DFT-r2SCAN run on LuAgTeSe (P2/m, no. 10) finished: hole effective mass (harmonic mean over directions) = 0.236 mₑ
rVV10 run on InAl3STe5 (Cm, no. 8) finished: hole effective mass (harmonic mean over directions) = 0.403 mₑ
GLLB-SC run on CTe2 (Pbcn, no. 60), under 1 GPa finished: hole effective mass (harmonic mean over directions) = 0.295 mₑ
DFT (LDA) run on C13H10N4O5 (C2), at 0.5 GPa (remark: doubtful) finished: hole effective mass (harmonic mean over directions) = 3.143 mₑ
DFT (LDA) run on KRb5Au2Br4 (C2/m, no. 12) (remark: doubtful) finished: hole effective mass (harmonic mean over directions) = 2.134 mₑ
r²SCAN+D3(BJ) run on C3H12AlN (R3m, no. 160), under 2 GPa (remark: doubtful) finished: hole effective mass (harmonic mean over directions) = 2.916 mₑ
EV93 run on GeAt2 (P6_3mc, no. 186) finished: hole effective mass (harmonic mean over directions) = 1.156 mₑ
LAK run on CaSiN2 (I-42d) finished: hole effective mass (harmonic mean over directions) = 1.386 mₑ
AM05+U run on K2BaMnV2O8 (P-3m1, no. 164), (11-20)-plane biaxial strain: +2% (remark: doubtful) finished: hole effective mass (harmonic mean over directions) = 4.299 mₑ
DFT (LDA) run on C16H11IO (P1, no. 1) finished: hole effective mass (harmonic mean over directions) = 2.376 mₑ
DFT (LDA) run on ZrS3 (Cmcm, no. 63), +0.5% uniaxial strain parallel to [001] finished: hole effective mass (harmonic mean over directions) = 1.167 mₑ [measured: unstrained ZrS3 (P21/m): hole mass = 0.87 m_e (along b, nano-ARPES)]
DFT-PBEsol run on MgZnS2 (Pmc21), -2.4% uniaxial strain along [010] finished: hole effective mass (harmonic mean over directions) = 0.605 mₑ, strain energy = 2.581 meV atom⁻¹, uniaxial stress (+ tensile, − compressive) = -1.576 GPa